GGA-PBEsol predicts that a (10-10)-oriented wurtzite cadmium(II) selenide surface (space group P6_3mc, no. 186) (3.7 Å slab) has an E_vac − E_VBM of 5.61 eV. When CdSe (P63mc) is measured, the ionisation energy is 6.62 eV (photoemission). HSE06+D3(BJ) predicts that a sheet of ZrSeTe (space group C2/m, no. 12) (2 layers thick) has an E_vac − E_VBM of 5.26 eV.